First-principles data

1. ZrO2 in P42/nmc, +1.6% uniaxial strain along [100]: rigid-ion Morse (force field) cell volume per atom 11.1 Å3/atom; vs experimental value: unstrained ZrO2 (P42/nmc): volume = 11.13 Å³/atom (diffraction)
2. Ga₂Au₂SeTe₃ in Pmm2, orthorhombic, under 4.5 GPa: DFT (PBEsol) cell volume per atom 21.5 Å3/atom
3. wurtzite indium monoarsenide in P6₃mc, hexagonal: GFN1-xTB (tight binding) cell volume per atom 28.1 Å3/atom; vs experimental value: InAs (F-43m): volume = 27.79 Å³/atom (diffraction)
4. ScB₅N₆ in P-62m, hexagonal: DFT (LDA) cell volume per atom 9.1 Å3/atom